The (001) surface of FeSi2 [P4/mmm] (15.3 Å film) was studied in r2SCAN+rVV10, where its E_vac − EF equals 5.6 eV. In the lab, FeSi2 (Cmce) shows a work function of 4.7 eV (film, ultraviolet photoelectron spectroscopy).
monoclinic RhCuSe4 (100) [P2/m, no. 10] (film 4.8 angstroms in thickness) was studied in PET-OMat-S (machine-learned potential), where its surface energy γ equals 0.4 J/m2.
Within r2SCAN meta-GGA, tetragonal Cs2SnBr4I2 (100) [I4/mmm, no. 139] (film 11.9 angstroms in thickness) is found to have a theoretical Eg of 1.4 eV. Experiment gives Cs2SnBr4I2 (alloy, Fm-3m) a band gap of 1.63 eV (film, from diffuse reflectance spectra).
tetragonal MgIrZn2 (100) [I4/mmm, no. 139] (film 3.8 angstroms in thickness) was studied in GGA-PBEsol, where its E_vac − EF equals 3.2 eV.
A neutral Mg vacancy in MgCdO2 [I-42d] (32-atom cell, from the pure elements) was studied in SevenNet-l3i5 (machine-learned potential), where its formation energy equals 7.9 eV.
Within r2SCAN meta-GGA, trigonal InGa4BP6 [P3m1, no. 156] is found to have a length of lattice vector a of 3.809 Å and a c-axis lattice parameter of 18.82 Å.
orthorhombic ordered Hg0.4Zn0.6S (100) [Imm2, no. 44] (film 7.8 angstroms in thickness) was studied in GAM (remark: doubtful: it includes the strain energy of another functional's geometry), where its surface energy γ equals 0.3 J/m2.
Hg2Zn4S3Se3 [P1] was studied in r2SCAN meta-GGA, where its length of lattice vector a equals 3.991 Å, its unit-cell edge length b equals 6.613 Å and its c-axis lattice parameter equals 10.69 Å.
A neutral Na-on-Te antisite in NaZr2AsTe2 [R-3m] (24-atom cell, from the pure elements) was studied in GGA-PBEsol, where its formation energy equals 2.7 eV.
Within r2SCAN meta-GGA, Br substituting for S (site 4 of 4) in Pb2SnS2Se [Pm] (1 in 8) is found to have a substitution energy of 0.4 eV.
Within GGA-PBEsol, the point defect Va_{Ir}^{×} in tetragonal Sr2IrN2 [I4/mmm, no. 139] (25-atom host supercell) is found to have a D(E) averaged from about 0.4 eV below to about 0.4 eV above EF of 0.452 states/eV per atom.
Within DFT-LDA, the point defect H_{i}^{×} in rhombohedral V3C2 [R-3c, no. 167] (supercell size: 40 atoms, chemical potential limit: V-rich) (remark: doubtful: it includes the strain energy of another functional's geometry) is found to have a formation energy of -0.7 eV.
Within HSE06 hybrid DFT, tetragonal Nb8Au (110) [I4/mmm, no. 139] (film 6.8 angstroms in thickness) is found to have a theoretical Eg of 0.0 eV.
Ti substituting for I (site 2 of 2) in a sheet of LiInI4O12 (1 in 8) was studied in r2SCAN+D3(BJ)-ATM (remark: doubtful), where its ionization potential (IP) equals 7.3 eV.
Within MACE-MPA-0 (machine-learned potential), Se substituting for P (site 3 of 10) in SrSi7P10 [P1] (1 in 20) is found to have a substitution energy of 0.2 eV.
A (110) film of AuAg4 (about 9 Å thick ({210} on the underlying cubic axes)) was studied in HSE06 hybrid DFT, where its D(E) averaged from about 0.2 eV below to about 0.2 eV above EF equals 0.234 states/eV per atom.